Calculated properties

Crystal  Space group  Case  experiment  Functional  Result
Li2O  Pnma  12 GPa  Li2O (Fm-3m) at ambient pressure: band gap = 8.0 eV  optB88-vdW  calculated band gap 7.17 eV
ZrTe5  Cmcm  -  Young's modulus = 110 GPa (orthorhombic, single crystal, 298 K, approximate value, flexural, vibrating reed)  r2SCAN+rVV10  shear modulus (Hill average) 11.59 GPa; Young's modulus (Hill average) 30.01 GPa; Poisson's ratio (Hill average) 0.295